DFT results

compound	space group	method	volume [Å^3/atom]	experimental value
Ag2Te	#224	DFT-PBE	37.8	Ag2Te (P21/c): volume = 22.56 Å³/atom (297 K, diffraction)
MgPa2O6	P42/mnm	DFT-PBE	14.4	-
CaCsGeSe3	#162	DFT-PBE	34.0	-
Ac2Br15Tl3	#155	r2SCAN+rVV10	63.4	-
F6PRb	#148	r2SCAN+rVV10	13.5	-
F6Rb2Zr	#164	DFT-r2SCAN	17.2	volume = 17.60 Å³/atom (diffraction)
C4IrSc3	#12	DFT-r2SCAN	11.6	volume = 11.57 Å³/atom (diffraction)
HgI2	Pa-3	vdW-DF3-opt2	42.9	HgI2 (P42/nmc): volume = 39.46 Å³/atom (diffraction)
CsAgCd2Te3	P42/mmc	r2SCAN+rVV10	36.5	-
AlC3Fe2Ti2	#194	DFT-r2SCAN	10.4	-
RaTiO3	Amm2	r2SCANh	13.9	-
NOS2U2	#115	r2SCAN+rVV10	16.0	-